NiSn (Pbam): theory against experiment

### Volume
| source | value | notes |
|---|---|---|
| r²SCAN | 16.35 Å³/atom | calculated |
| experiment | 16.26 Å³/atom | diffraction |